DFT results

Crystal	Space group	Case	Method	Atomic volume [Å^3/atom]	experiment
BrCl3O	P2_1/m, No. 11	-	rev-vdW-DF2	26.6	-
CoCuLa4O8	C2/m, No. 12	-	r2SCAN+U	13.8	-
MnLa3I3	P2_1/m, No. 11	-	DFT (PBE)	36.9	-
UB2O6	C2/c, No. 15	-	r2SCAN+U	13.1	volume = 12.85 Å³/atom (diffraction)
VTaC2	P4/mmm, No. 123	-	r2SCAN meta-GGA	10.3	-
SrCdSn	P63mc	-	r2SCAN meta-GGA	29.2	-
MoO3	P-1, No. 2	spin-restricted	r2SCAN+rVV10	13.5	MoO3 (Pnma): volume = 12.69 Å³/atom (diffraction)
Bi4ZnLa2	P-4m2, No. 115	-	r2SCAN meta-GGA	31.0	-
Li2BaGe2	I4/mmm	-	r2SCAN meta-GGA	23.2	-
AlOI	Pca2_1, No. 29	-	r2SCAN+rVV10	22.6	-
NaPrSe2	R-3m	-	r2SCAN+rVV10	27.3	-
Ga3Ir	Pm-3n, No. 223	-	DFT (PBE)	15.2	-
CdLuCsTe3	Cmcm, No. 63	-	r2SCAN meta-GGA	37.6	volume = 36.40 Å³/atom (293 K, diffraction)
CdLiCsSe2	P4_2/mmc, No. 131	-	r2SCAN meta-GGA	28.8	-
PBr5	P6_3/mmc, No. 194	-	optB86b-vdW	31.3	PBr5 (Pbcm): volume = 32.83 Å³/atom (diffraction)
TcLi2Cl6	Cmmm, No. 65	-	r2SCAN+rVV10	21.4	-
PdBrCl	P-1, No. 2	-	optB86b-vdW	25.2	-
PuCs2F6	Fm-3m, No. 225	-	r2SCAN+rVV10	21.6	-
Ga3Ir2Li5	R-3m, No. 166	-	r2SCAN meta-GGA	13.5	-
Ti2GaNaO6	Pm, No. 6	spin-restricted	r2SCAN meta-GGA	12.8	-
Si(SeO3)2	P21	-	r2SCAN meta-GGA	12.8	-
MnAs	P6_3/mmc, No. 194	-	r2SCAN meta-GGA	21.4	MnAs (Pnma): volume = 16.73 Å³/atom (diffraction)
CuCr2O12S2	P-1, No. 2	-	r2SCAN meta-GGA	12.8	-
FeKSb	P4/nmm, No. 129	-	r2SCAN+rVV10	26.9	-
MgTlI3	Pm-3m, No. 221	-	r2SCAN meta-GGA	38.3	-
SrBaNCl	R-3m, No. 166	-	r2SCAN+rVV10	24.9	-
TcCl3	R-3c, No. 167	-	r2SCAN meta-GGA	21.0	TcCl3 (C2/m): volume = 21.35 Å³/atom (100 K, diffraction)
AlCaLiF6	P31c, No. 159	-	HSE06 hybrid DFT	12.3	AlCaLiF6 (P-31c): volume = 11.57 Å³/atom (diffraction)
Hf3B8	Fmmm, No. 69	-	r2SCAN meta-GGA	10.5	-
Fe2BeO4	Fd-3m, No. 227	-	PBE+U	9.6	-
TaBa2O3N	Cmcm, No. 63	spin-restricted	DFT (PBE)	16.6	-
TlMnP	P4/nmm, No. 129	-	r2SCAN+rVV10	22.0	-